Formula	Space group	System	measured	Method	Remark	Result
Ga₅Sb₄Bi	I4̄m2, #119	-	-	PET-OMAD-S (machine-learned potential)	-	lowest optical phonon at the zone centre (negative if imaginary) 34.67 cm⁻¹
MoWSe₂Te₂	P6̄m2, #187	-	-	PBE+D3(BJ)	-	lowest optical phonon at the zone centre (negative if imaginary) 30.66 cm⁻¹
cubic cesium tin tribromide	-	-	-	DFT (PBE)	-	hole mass (harmonic mean over directions) 0.068 m_e
Al₄Bi₂O₉	Pbam, #55	under biaxial strain of -2.25% in the (001) plane	Al4Bi2O9 (Pbam): a = 7.722, b = 8.112, c = 5.703 Å (diffraction, on the paper's own axes); unstrained Al4Bi2O9 (Pbam): density = 6220 kg/m³	DFT (PBEsol)	-	lattice constant a 7.519 Å; lattice constant b 7.968 Å; lattice constant c 5.786 Å; density 6.418 g/cm³; mean distance to the nearest neighbour 1.851 Å; shortest distance from O to its first shell of neighbours 1.736 Å
MnFe2Pd4Ni5	Pmm2	+1% biaxial strain in the (001) plane	-	DFT (r2SCAN)	-	density of states within about 0.4 eV of the Fermi level 0.553 states/eV per atom; spin polarisation near the Fermi level -50.52 %; largest spin moment on one atom 3.789 μB
ZrHfSrBaO₆	P2/m, #10	-	-	RPBE	doubtful: the result may have an error that comes from the set-up or the analysis	mean electron effective mass 0.52 electron masses
wurtzite aluminum antimonide	P6₃mc, #186	under biaxial strain of +0.5% in the (112̄0) plane	-	DFT (PBEsol)	-	lowest optical phonon at the zone centre (negative if imaginary) 44.85 cm⁻¹
InNdSr₂	Fm3̄m, #225	-	-	PET-OMat-S (machine-learned potential)	without LO-TO splitting	highest zone-center phonon frequency 103 cm⁻¹